With PET-MAD-S 1.6 (machine-learned potential), we obtain for hexagonal K2NCl (space group P-6m2) a volume of 27.4 Å³/atom. With DFT-PBEsol, we obtain for orthorhombic Ge4Si (space group Imma) ((010) biaxial strain, ε = -2.25%) a volume of 21.6 Å³/atom. Calculations on trigonal In3Al3N4As2 (space group P3m1) ((0001) biaxial strain, ε = -1.5%) with DFT (r2SCAN) yield a volume of 16.4 Å³/atom. Calculations on RbK5Cl6 (space group C2/m) with DFT-PBEsol yield a volume of 31.2 Å³/atom. With DFT-PBEsol, we obtain for rhombohedral scandium gallium aluminum oxide ScGa2AlO6 (space group R3) a volume of 9.8 Å³/atom. Calculations on tetragonal sodium lithium scandium telluride NaLiSc2Te4 (space group P4/mmm) with rev-vdW-DF2 yield a volume of 26.3 Å³/atom. With DFT-PBEsol, we obtain for B2 WMo (space group Pm-3m) a volume of 15.5 Å³/atom. Calculations on monoclinic PbCd5S2Se4 (space group Cm) (-1.5% strain applied along the [010] axis) with MACE-MPA-0 (machine-learned potential) yield a volume of 30.2 Å³/atom. With PET-OMat-S (machine-learned potential), we obtain for Si5GeSb8 (space group Pm) a volume of 33.1 Å³/atom. Calculations on W3MoS3Se5 (space group P3m1) (-1% uniaxial strain along [11-20]) with GFN1-xTB (tight binding) yield a volume of 18.1 Å³/atom. Calculations on W3Nb2 (space group Fmmm) with DFT-PBE yield a volume of 16.8 Å³/atom. With PET-OMAD-S (machine-learned potential), we obtain for rock-salt lithium chloride (space group Fm-3m) a volume of 16.2 Å³/atom. As measured, it has a volume of 17.00 Å³/atom (diffraction). With DFT (r2SCAN), we obtain for GaAl2Sb3 (space group I-4m2) a volume of 29.3 Å³/atom. With PBE+U, we obtain for Na3AgCr2O6 (space group P6322) a volume of 13.8 Å³/atom. Calculations on trigonal PbCdSSe (space group P3m1) with PET-MAD-S 1.6 (machine-learned potential) yield a volume of 31.9 Å³/atom. With Stillinger-Weber (force field), we obtain for trigonal HgZn3S2Te2 (space group P3m1) ((0001) biaxial strain, ε = -0.5%) a volume of 25.0 Å³/atom.